When VPtSi [P-62m, no. 189] is calculated with GGA-PBE (remark: not the ground state), the magnetic moment is 0.38 μ_B/atom.
We ran GGA-PBE on Na2LiClBr2 [P3m1, no. 156] and found that its crystallographic density D_x is 2.887 g cm⁻³, its ⟨d_NN⟩ is 2.837 Å, its unit cell dimension a is 4.054 Å, its c lattice constant is 10.03 Å and its average Li-site bond length (6 nearest neighbors) is 2.766 Å.
We ran GGA-PBEsol on RuO2 [P42/mnm] and found that its ΔE_f is -1.16 eV atom⁻¹. Experiment gives it a formation enthalpy of -305 kJ/mol.
We ran GW (G₀W₀@LDA) on SrBrI [P3m1, no. 156] and found that its theoretical direct gap E_g,dir is 5.852 eV. In experiments on SrBrI (Pnma), the optical gap is 5.7 eV (78 K).
When Li6NBr3 [Fm-3m, no. 225] is calculated with LDA, the ΔE_f is -1.28 eV atom⁻¹.
We ran GGA-PBE on MgZn2O3 [P3m1, no. 156] ((0001) in-plane biaxial strain of +0.75%) and found that its volume is 12.4 Å3/atom.
We ran GGA-PBEsol on GeSiO4 [Cmmm, no. 65] ((100) in-plane biaxial strain of -2%) and found that its minimum optical phonon frequency ω_min at the Γ point (imaginary modes negative) is 167.9 cm^-1 and its mean electronic dielectric constant ε_∞ is 3.775.
When GaAlAs2 [P3m1] (+1.5% biaxial strain in the (0001) plane) is calculated with GGA-PBEsol, the volume is 23.5 Å3/atom.